Simulation summary

| crystal | symmetry | functional | remark | E$_{form}$ [eV per atom] | measured |
|---|---|---|---|---|---|
| B2 ScZn | - | r2SCAN meta-GGA | - | -0.42 | formation enthalpy -83 kJ/mol (298 K, high-temperature direct synthesis calorimetry) |
| hafnium zirconium nitride (HfZr$_{2}$N$_{3}$) | P2$_{1}$/m, #11 | r2SCAN meta-GGA | - | -1.93 | - |
| Ba2SrV2O8 | R-3m | GAM | - | -2.53 | - |
| intermetallic TaPt$_{4}$ | I4/m, #87 | SevenNet-0 (machine-learned potential) | - | -0.60 | - |
| zirconium rhodium arsenide (ZrRhAs) | F$\bar{4}$3m, #216 | DFT-LDA | doubtful: it includes the strain energy of another functional's geometry | -1.05 | - |
| lanthanum iron silicide (LaFeSi$_{2}$) | Cmcm, #63 | r2SCAN+rVV10 | doubtful: it includes the strain energy of another functional's geometry | -0.56 | - |
| platinum bismuth antimonide (Pt$_{16}$BiSb) | C2/m, #12 | OFR2 | doubtful: it includes the strain energy of another functional's geometry | -0.03 | - |
| copper hafnium phosphide (CuHfP$_{2}$) | P4/nmm, #129 | DFT (PBEsol) | - | -0.79 | - |
| stannite Cu$_{2}$CdGeSe$_{4}$ | I$\bar{4}$2m, #121 | MACE-MPA-0 (machine-learned potential) | - | -0.35 | - |
| intermetallic Ca$_{2}$IrPtSn$_{4}$ | Amm2, #38 | SevenNet-l3i5 (machine-learned potential) | - | -0.66 | - |
| scandium niobium boride (Sc$_{2}$NbB$_{6}$) | P6/mmm, #191 | AM05 | - | -0.96 | - |
| Ga₂SSeTe | Cm | HSE06 hybrid DFT | - | -0.60 | - |
| intermetallic Pt$_{4}$NiAu | P4/mmm, #123 | HSE06 hybrid DFT | doubtful: it includes the strain energy of another functional's geometry | -0.13 | - |
| intermetallic AgRh$_{3}$Pt$_{5}$ | Fmm2, #42 | PET-OMAD-S (machine-learned potential) | - | 0.05 | - |
| Ca$_{4}$GeTe$_{3}$Se$_{2}$ | P1, #1 | optB88-vdW | doubtful: it includes the strain energy of another functional's geometry | -1.61 | - |
| intermetallic Mn$_{2}$FePdNi$_{2}$ | P4mm, #99 | SevenNet-0 (machine-learned potential) | doubtful: it relaxed to a cell whose proportions differ from the given one's by over 8% | 0.03 | - |
| Y$_{4}$AsP$_{2}$Sb | Cmmm, #65 | HSE06 hybrid DFT | doubtful: it includes the strain energy of another functional's geometry | -1.67 | - |
| Ni2Cu4Al | R3m | DFT-LDA | doubtful: it includes the strain energy of another functional's geometry | -0.02 | - |
| intermetallic Sr$_{2}$Au$_{4}$ZnAl$_{3}$ | P$\bar{4}$m2, #115 | DFT (PBEsol) | - | -0.61 | - |
| Ba3 Co1 O8 Sr1 Ti1 | Amm2 | DFT (PBEsol) | - | -2.62 | - |
| hafnium zirconium titanium selenide (HfZrTi$_{2}$Se$_{8}$) | C2/m, #12 | rVV10 | - | -1.17 | - |
| PbGe3Se6 | Pm | PET-OMat-S (machine-learned potential) | doubtful: it includes the strain energy of another functional's geometry | -0.19 | - |
| Ga2Al8P4SbAs5 | C2 | DFT (PBEsol) | - | -0.41 | - |
| scandium hafnium titanium antimonide (ScHfTi$_{2}$Sb$_{2}$) | I4mm, #107 | TM | doubtful: it includes the strain energy of another functional's geometry | -0.70 | - |
| intermetallic Mg$_{2}$Pd$_{3}$Zn | P4/mmm, #123 | DFT (PBEsol) | - | -0.66 | - |
| copper aluminum iron sulfide (Cu$_{2}$AlFeS$_{4}$) | I$\bar{4}$, #82 | N12 | - | -0.44 | - |
| niobium selenide (NbSe$_{5}$) | Cmcm, #63 | r2SCAN meta-GGA | doubtful: it includes the strain energy of another functional's geometry | -0.48 | - |
| PbCdOCl$_{2}$ | P2$_{1}$/c, #14 | r2SCAN+rVV10 | - | -1.43 | - |
| intermetallic Co$_{2}$Al$_{5}$ | P6$_{3}$/mmc, #194 | TM | doubtful: it includes the strain energy of another functional's geometry | -0.43 | formation enthalpy -290 kJ/mol (experimental value quoted from de Boer et al.) |
| In$_{2}$Ga$_{3}$P$_{4}$As | Cm, #8 | PET-OMat-S (machine-learned potential) | - | -0.31 | - |
| intermetallic FeCo$_{4}$Ni$_{4}$ | I4/mmm, #139 | PET-OMat-S (machine-learned potential) | - | -0.02 | - |
| intermetallic Sr$_{2}$Ag$_{2}$Ga | C2/c, #15 | r2SCAN meta-GGA | - | -0.33 | - |